We ran HSE on a Si_Al center in In2AlAs3 (space group P21) (1 out of 4) and found that its calculated maximum bandgap in the neighbourhood of the Fermi energy is 0.725 eV and its calculated HOMO-LUMO gap is 0.000 eV.
When CsLiTeCl6 (space group P312) is calculated with GGA-PBEsol, the elastic stiffness coefficient c33 is 17.62 GPa, the elastic stiffness coefficient c44 is 5.98 GPa, the Hill-averaged Poisson ratio is 0.320, the longitudinal sound speed in the polycrystalline material is 2.715 km s⁻¹, the vt (polycrystal) is 1.397 km s⁻¹ and the θD from elastic constants is 145.9 K.
We ran optB86b-vdW+U on a two-dimensional (2D) nanosheet of SnZnSeTe (space group P63mc) (2-layer-thick film) (remark: doubtful) and found that its CBM depth below vacuum is 5.50 eV.
When a neutral Ti vacancy in TiCoPtAl (space group R3m) (32-atom cell) is calculated with r2SCAN+rVV10 (remark: doubtful: the moment doesn't fit the electron count, so bands are partly filled on this k-mesh), the cell spin magnetic moment is 0.963 μ_B and the largest on-site spin moment is 1.732 μ_B.
We ran HISS on Rb3K2CuAs2 (space group R-3m) and found that its calculated energy gap is 1.59 eV.
When a Fe_Co center (site 1 of 2) in kotoite-type Co3B2O6 (1 out of 12) is calculated with r2SCAN+rVV10 (remark: not the ground state), the substitutional energy is -0.23 eV.
We ran HSE12 on a Cl_F center (2-fold site) in BaYF5 (space group C2/c) (1 out of 20) and found that its calculated maximum bandgap in the neighbourhood of the Fermi energy is 8.940 eV and its calculated HOMO-LUMO gap is 8.940 eV.
We ran HSE12s on La3Ir3Ga2 (space group Cmcm) and found that its density of states within about 0.4 eV of the Fermi energy is 0.509 states/eV per atom.
When NbTe2Se (space group Pm) is calculated with r2SCAN+D3(BJ), the average distance between Te and its 3 nearest neighbours is 2.854 Å and the average distance between Se and its 3 nearest neighbours is 2.683 Å.
When a Pb_Al center in CsCl-type IrAl (doped with 12.5% lead) is calculated with SCAN, the density of states within about 0.4 eV of the Fermi energy is 0.548 states/eV per atom.
When a sheet of MgV2O2F8 (space group C2/m) (2 layers) is calculated with HSE06+D3(BJ), the ionisation energy is 11.16 eV.
We ran r²SCAN on Ti2TaMoPt4Al8 (space group Fmm2) and found that its density of states within about 0.4 eV of the Fermi energy is 0.647 states/eV per atom and its mixing enthalpy with respect to Pmm2 TiMoPt2Al4 and Pmm2 TiTaPt2Al4 is -0.508 meV/atom.
We ran GGA-PBEsol on SiSn (space group R3m) and found that its calculated maximum bandgap in the neighbourhood of the Fermi energy is 0.365 eV and its calculated HOMO-LUMO gap is 0.365 eV.
When an As_Ti center in D019 Ti3Al (1 out of 18) is calculated with LDA (remark: doubtful: it includes the strain energy of another functional's geometry), the substitutional energy is -0.83 eV.
When a neutral V_O center (site 1 of 9) in Al2O3 (space group Pm) (supercell size: 30 atoms, chemical potential limit: Al-rich) is calculated with PET-OMat-S (machine-learned potential), the energy of formation is 1.34 eV.
We ran GGA-PBEsol on Sc6O5 (space group C2/m) and found that its θD from elastic constants is 664.2 K.
When a neutral Se_Sn center (site 1 of 2) in TaSn3Se8 (space group P-3m1) (36-atom simulation cell) is calculated with vdW-DF-C09, the density of states within about 0.4 eV of the Fermi energy is 0.216 states/eV per atom.
We ran r²SCAN on an Au_Zn center (site 1 of 3) in EuZn11 (space group I41/amd) (1 out of 22) and found that its density of states within about 0.4 eV of the Fermi energy is 0.630 states/eV per atom, its spin polarization P close to the Fermi level is 69.32 %, its cell spin magnetic moment is 13.98 μ_B and its largest on-site spin moment is 6.864 μ_B.
When the (100) surface of tetragonal zircon BiVO4 (space group I41/amd) (7.3 Å film) is calculated with LDA (remark: doubtful: it includes the strain energy of another functional's geometry), the surface energy per unit area is 0.52 J/m².
We ran vdW-DF on a (111)-oriented film of La6In2N (thickness t ≈ 12 Å (ordered-cell indices)) and found that its E_vac − EF is 2.22 eV.
We ran HSE on the (11-20) face of V4GaGeC2 (space group P-6m2) (7.3-Å-thick slab) and found that its E_vac − EF is 3.93 eV.
We ran r²SCAN on FeCo3Ni3 (space group P63/m) and found that its cell volume per atom is 10.7 Å3/atom.
We ran HSE on a neutral He_i center in KHO (space group P21/c) (24-atom simulation cell) and found that its largest displacement of a host atom is 0.119 Å.
We ran HSE on the (001) face of Ti3In (space group Pmmn) (10.5-Å-thick slab) and found that its calculated energy gap is 0.00 eV.
We ran HSE on Ca2ScTaO6 (space group Fm-3m) and found that its enthalpy of formation is -3.23 eV/atom.
We ran r²SCAN on VFeMo6B8 (space group Cm) (remark: doubtful: it includes the strain energy of another functional's geometry) and found that its enthalpy of formation is -0.49 eV/atom.
When the (11-20) surface of Cd2ZnS2Te (space group P3m1) (6.2 Å film) is calculated with GGA-PBEsol, the surface energy per unit area is 0.27 J/m².
When a Cd_Li center (3-fold site) in Li2O (space group Pnma) (1 out of 32) is calculated with HSE, the calculated maximum bandgap in the neighbourhood of the Fermi energy is 3.614 eV, the calculated HOMO-LUMO gap is 1.036 eV, the cell spin magnetic moment is 1 μ_B and the largest on-site spin moment is 0.166 μ_B. Experimentally, undoped Li2O (Fm-3m) has an optical gap of 6.6 eV (optical absorption).
When YScSe2 (space group R3m) is calculated with PET-OMat-S (machine-learned potential), the bulk elastic modulus is 78 GPa.
When Sc5Co4Pd (space group P4/mmm) is calculated with vdW-DF2 (remark: doubtful: it includes the strain energy of another functional's geometry), the enthalpy of formation is -0.51 eV/atom.
When As substituting for Te in Nb2Se3Te (space group P-6m2) (1 in 6) is calculated with HSE06+D3(BJ) (remark: doubtful: it includes the strain energy of another functional's geometry), the substitutional energy is 0.74 eV.
When a sheet of SrThBr6 is calculated with HISS, the ionisation energy is 7.91 eV.